Compound, Space group, Case, Method, Remark, Net magnetic moment [μB/atom], experiment
FeSi-type manganese monosilicide, -, +2.25% biaxial strain in the (001) plane, optB86b-vdW, -, 0.5, unstrained MnSi (P213): saturation moment per atom 0.2 μB (magnetization measurement)
Eu2Pd3, Immm, -, rev-vdW-DF2+U, -, 2.8, -
Zr2FeZn3, R-3m, -, DFT-r2SCAN, -, 0.0, -
BaCo2F6, P-31m, "+2.4% uniaxial strain along [11-20], other dimensions held", DFT-PBEsol, -, 0.7, -
CaEuSn4, P2/m, -, DFT-PBEsol, -, 1.2, -
CsLi2CeCl6, R-3, -, DFT-r2SCAN, -, 0.1, -
NaLaVO4, P4/nmm, "-2.25% uniaxial strain along [001], other dimensions held", HSE12, not the ground state, 0.1, -
Mn2CoGe, F-43m, +3% shear strain between [110] and [001], DFT (LDA), doubtful, 0.8, "unstrained Mn2CoGe (F-43m): saturation moment per atom 0.7475 μB (polycrystal, 5 K, SQUID)"
Mn4Pd4Ge, I4/mmm, on the lattice of Ag4Pd4Ge, DFT-HSE06, -, 2.1, -
RhO2F6, P-1, at 4 GPa, rVV10, -, 0.1, -
BaNiZnF6, P312, -, PBEsol+U, -, 0.2, -
InNiF6, R-3, "+3% uniaxial strain along [0001], other dimensions held", r2SCAN+rVV10, -, 0.4, -